Simulation summary

According to r2SCAN, Al7Mn3 in P3m1 has a volume per atom of 15.2 A^3/atom.
At the PET-OMat-S+D3(BJ) (machine-learned potential) level, C4H3BrN2 in P21/c (at 4 GPa) shows a volume per atom of 10.1 A^3/atom. Experiment gives C4H3BrN2 (P21/c) at ambient pressure a volume of 12.61 Å³/atom (193 K, diffraction).
According to r2SCAN, TiRu6Si5 in Cmmm has a volume per atom of 12.6 A^3/atom.
According to PBEsol, Zr4TiN5 in R-3m has a volume per atom of 11.3 A^3/atom.
At the SevenNet-0 (machine-learned potential) level, ZnAl5 in Cmmm shows a volume per atom of 16.3 A^3/atom.
According to HSE03, Fe2AgMg3 in P4/mmm (remark: doubtful) has a volume per atom of 17.3 A^3/atom.
According to PET-OMat-S (machine-learned potential), SnGe5SeTe5 in Cm (-1.5% uniaxial strain parallel to [001]) has a volume per atom of 28.5 A^3/atom.
According to PET-OMat-S (machine-learned potential), Mn4Fe2AlGa in Pmmm has a volume per atom of 12.3 A^3/atom.